{"formula": "orthorhombic Zr5Rh2In4", "sg": "Pbam", "xc": "r²SCAN", "elongation of the Wulff polyhedron": 1.04, "flatness of the Wulff construction": 1.004, "percentage of total facet area from the dominant form in the equilibrium morphology [%]": 19, "mean surface energy of the equilibrium morphology [J/m2]": 1.56, "5 nm particle formation energy [eV atom⁻¹]": -0.395, "ECS sphericity": 0.95}
{"formula": "trigonal K7Ca8Bi8CdCl48", "sg": "P-3", "xc": "r²SCAN", "volume [Å3/atom]": 32}
{"formula": "OsIrAl2", "sg": "Fm-3m", "case": "(110) surface", "xc": "RPBE", "E_ads of CO (RPBE) [eV]": -2.352}
{"formula": "hexagonal Y5Pb3", "sg": "P63/mcm", "xc": "r²SCAN+rVV10", "average energy of a set of vacancies [eV]": 1.73}
{"formula": "orthorhombic Gd4NiTe2", "sg": "Pnma", "xc": "r²SCAN", "highest magnetic moment on any atom [μB]": 7.33, "saturation magnetisation μ_0M_s [T]": 1.89, "spin polarization ratio at the Fermi energy (absolute value) [%]": 4, "min(E_non-FM) − EFM [meV per magnetic atom]": 5}
{"formula": "rhombohedral Y6WO12", "sg": "R-3", "xc": "r²SCAN+rVV10", "bulk modulus B0 [GPa]": 160}
{"formula": "tetragonal Fe3Co", "sg": "P4/mmm", "case": "(111) surface plane", "xc": "r²SCAN", "WF [eV]": 4.9}
{"formula": "double perovskite NiMnIn2O6", "case": "transition: Curie", "xc": "r²SCAN+U fit to orders, Monte Carlo", "Curie temperature from exchange parameters fitted to energies of magnetic configurations [K]": 88}
{"formula": "monoclinic Mg3Ti9O20", "sg": "Cm", "xc": "GGA-PBEsol", "calculated density [g/cm³]": 3.77, "decomposition energy (negative if stable) [meV per atom]": 2, "DOS(EF) [per eV per atom]": 0.31}
{"formula": "tetragonal TiZn8Ge3Si4P16", "sg": "I-4", "case": "(100) surface plane", "xc": "r²SCAN", "surface energy σ [J/m2]": 0.9}
{"formula": "Sr2ZnSi3", "sg": "Fmmm", "xc": "r²SCAN", "volume [Å3/atom]": 23}
{"formula": "TiNi2Cu", "sg": "Pmmn", "case": "(001) surface", "xc": "the study of adsorption in HSE06 (starting from r²SCAN's structures)", "ΔE_O* (HSE06) [eV]": -1.05, "ΔE_N* (HSE06) [eV]": -0.86, "HSE06 adsorption energy difference ΔE_N* − ΔE_O* [eV]": 0.196}
{"formula": "Cd2SeS", "sg": "P3m1", "case": "face: (1 1 0)", "xc": "a search for surface states (r²SCAN+rVV10)", "calculated energy range of the band gap covered by surface states [eV]": 0.00, "calculated extension of filled surface states into the gap from the valence band edge [eV]": 0.00, "calculated extension of empty surface states into the gap from the conduction band edge [eV]": 0.00}
{"formula": "cubic PdP4F12", "sg": "I-43m", "xc": "r²SCAN+rVV10", "calculated density [g/cm³]": 2.91, "decomposition energy (negative if stable) [meV per atom]": 13, "cohesive energy (E_coh) [eV atom⁻¹]": 4.18}
{"formula": "tetragonal Sc5Sb4S", "sg": "I4/mmm", "case": "(112) surface plane", "xc": "r²SCAN", "WF [eV]": 4.1}
{"formula": "monoclinic Zr5Ti7O24", "sg": "Pc", "xc": "r²SCAN", "total magnetic moment per atom [Bohr magnetons per atom]": 0.0}
{"formula": "orthorhombic Fe3Ni3Pt2", "sg": "Pmmm", "xc": "r²SCAN", "highest magnetic moment on any atom [μB]": 3.28, "saturation magnetisation μ_0M_s [T]": 1.47, "spin polarization ratio at the Fermi energy (absolute value) [%]": 42, "min(E_non-FM) − EFM [meV per magnetic atom]": 62}
{"formula": "rutile SnO2", "sg": "P42/mnm", "xc": "HSE", "total magnetic moment per atom [Bohr magnetons per atom]": 0.0}
{"formula": "orthorhombic CsNa2F3", "sg": "Immm", "xc": "HSE", "calculated band gap [eV]": 7.9}
{"formula": "monoclinic La2TiN3", "sg": "C2/c", "xc": "r²SCAN", "bulk modulus B0 [GPa]": 126}
{"formula": "clinopyroxene MgGeO3", "xc": "DD-r²SCANH with spin-orbit coupling", "calculated band gap [eV]": 6.4, "lab value": "MgGeO3 (Pbca): optical gap 5.68 eV (polycrystal, 295 K, diffuse reflectance)"}
{"formula": "monoclinic YNb2O6", "sg": "C2/m", "case": "neutral oxygen monovacancy (V_O), at the O-rich extreme", "xc": "r²SCAN", "E_f [eV]": 3.9}
{"formula": "Zn3TeS2", "sg": "Cc", "xc": "HSE", "enthalpy of formation [eV atom⁻¹]": -0.8}
{"formula": "orthorhombic Ta5Ru6Rh", "sg": "Immm", "xc": "GGA-PBEsol", "calculated density [g/cm³]": 14.69, "decomposition energy (negative if stable) [meV per atom]": 29, "DOS(EF) [per eV per atom]": 0.56}